First-principles data

| compound | space group | functional | remark | atomic volume [Å³/atom] | observed |
|---|---|---|---|---|---|
| ErPt3 | Pm-3m | vdW-DF-cx | - | 17 | volume = 16.63 Å³/atom (diffraction) |
| hcp Tb | #194 | PBE | - | 32 | volume = 32.13 Å³/atom (diffraction) |
| spinel MnV2O4 | - | revPBE+D3 | D3 may have made this false | 11 | volume = 11.04 Å³/atom (diffraction) |
| antifluorite Li2Se | - | rVV10 | - | 18 | volume = 18.05 Å³/atom (diffraction) |